Calculated properties

Formula, Space group, Theory, Remark, Result, experiment
LaMg2, "P63/mmc, no. 194", r²SCAN, -, theoretical bandgap energy 0.0 eV, "LaMg2 (C15, Fd-3m): band gap 0 eV (a metal, no gap)"
Na2(OH)Br, "P21/m, no. 11", r2SCAN+rVV10, -, average volume per atom 16 Å³/atom, -
NaSbS2, "R-3m, no. 166", r²SCAN, -, effective mass of electrons 0.29 mₑ, -
HfRuP, "Pnma, no. 62", r²SCAN, -, formation enthalpy -1.2 eV/atom, -
BaZnB2O5, "C2, no. 5", r2SCAN+rVV10, -, wavenumber of the softest optical phonon 101 1/cm; max. Gamma-point phonon frequency (incl. LO/TO splitting) 1475 1/cm; total hyperbolic bandwidth 527 1/cm, -
Ba2YTaO6, "Fm-3m, no. 225", r²SCAN, -, calculated density 7.03 g/cc; energy above the lowest-energy combination of other phases -84 meV atom⁻¹; E_coh per atom 6.80 eV/atom, -
LiRu2As, Fm-3m, r²SCAN, -, formation enthalpy -0.2 eV/atom, -
TlCuS, "P4/nmm, no. 129", HSE06 with spin-orbit coupling, -, theoretical bandgap energy 0.7 eV, -
TiNi2Cu, "Pmmn, no. 59", r²SCAN, -, average volume per atom 12 Å³/atom, -
Mg2SbI, "R-3m, no. 166", r2SCAN+rVV10, -, effective mass of electrons 0.48 mₑ, -
AcZnSnH, "P3m1, no. 156", r²SCAN, -, effective mass of electrons 0.44 mₑ, -
Th2RhSiP, "P63/mmc, no. 194", r²SCAN, -, calculated density 9.10 g/cc; energy above the lowest-energy combination of other phases 27 meV atom⁻¹; E_coh per atom 6.37 eV/atom; Fermi-level density of states 0.93 per eV per atom, -
CsTlBr2, Amm2, r2SCAN with spin-orbit coupling, -, "r2SCAN spin splitting at the conduction band minimum 351 meV; r²SCAN VB-edge uniaxial spin fraction 50 %; VB-edge spin splitting Δ_v from r2SCAN 12 meV; r2SCAN-calculated Rashba SOC parameter α of the VB edge 0.26 eV Å; ΔE_valley (VBM, r2SCAN) 0.000 meV", -
K2ZrSb2O6, R-3m, r²SCAN, -, formation enthalpy -2.1 eV/atom, -
In3Sn, "P4/mmm, no. 123", r²SCAN, -, formation enthalpy 0.1 eV/atom, -
Rb2TlF3, "I4/mmm, no. 139", r2SCAN+rVV10, -, theoretical smallest direct gap 3.51 eV, -
PtOsO4, "Cmmm, no. 65", GGA-PBEsol, -, electrical resistivity of a square nanowire 8 nm wide at 300 K 72.9 micro-ohm cm, -
Li2TiO3, "Pmmn, no. 59", HSE, -, average volume per atom 9 Å³/atom, Li2TiO3 (C2/c): volume 8.86 Å³/atom (diffraction)
HfSiS, "P4/nmm, no. 129", GGA-PBEsol, -, "electron-phonon resistivity at 300 K along the direction of highest conductivity 11.45 micro-ohm cm; resistivity anisotropy ρ_max/ρ_min 5.60; resistivity due to phonon scattering at 77 K, calculated with Ziman's formula 1.49 micro-ohm cm; temperature coefficient of resistivity (TCR) due to electron-phonon scattering at 300 K 0.411 % per K; Drude relaxation time at 300 K 31.1 fs; unscreened plasma energy ħω_p calculated with the PBEsol functional 3.16 eV", -
NaZnP, P4/nmm, optB86b-vdW, -, magnetization M 0.0 Bohr magnetons per atom, -
Zn3Ge5As8, "P-4, no. 81", r²SCAN, -, magnetization M 0.0 Bohr magnetons per atom, -
Pb4Te3S, "Pm-3m, no. 221", HSE, -, theoretical smallest direct gap 0.34 eV, -
ZnIn2S4, "R3m, no. 160", HSE06+D3, -, theoretical smallest direct gap 1.24 eV; calculated density 4.55 g/cc; energy above the lowest-energy combination of other phases 86 meV atom⁻¹, "ZnIn2S4 ((III)a layered polytype, R3m): density 4.38 g/cm³; ZnIn2S4 (hexagonal, P63mc): optical gap 2.44 eV (powder, hydrothermal flower-like particles about 1 um across, approximate value, UV-vis diffuse reflectance)"
MnTe, F-43m, r2SCAN+rVV10, -, "electron effective mass for density of states calculations 1.29 mₑ; electron effective mass in the lightest direction 1.33 mₑ; maximum directional electron effective mass 1.33 mₑ; energy of the next band above the CBM at the same k-point, relative to the CBM 0.36 eV; DOS effective mass m_d* for holes 9.07 mₑ; hole effective mass in the lightest direction 3.76 mₑ", "MnTe (hexagonal, P63/mmc): hole mass 0.47 m_e (5e+19 carriers per cm³, 77 to 240 K, p-type, from thermopower)"
Zr2Ge, "I4/mcm, no. 140", r²SCAN, -, formation enthalpy -0.8 eV/atom, -
Li2MgGa2, "I41/amd, no. 141", GGA-PBE, -, formation enthalpy -0.1 eV/atom, -
PbCeV2O8, "I-4m2, no. 119", r²SCAN, without LO-TO splitting, highest Γ-point phonon frequency 868 1/cm, -
YC, "Pnma, no. 62", "a learned potential, Reuss's bound at 300 K, on a structure that the potential relaxed and DFT didn't", -, Reuss bulk modulus at 300 K from a machine-learning interatomic potential 123.5 GPa, -
C2HN3, Cc, "r2SCAN, for one domain at 0 K", -, magnitude of d_33 along [001] 0.3 pC/N, -
AgZnScS3, R3m, HSE, -, theoretical smallest direct gap 2.58 eV, -
GeBr5Cl, P1, r2SCAN+rVV10, -, average volume per atom 33 Å³/atom, -
LiLa2SbO6, "P21/c, no. 14", HSE, -, theoretical bandgap energy 6.0 eV, -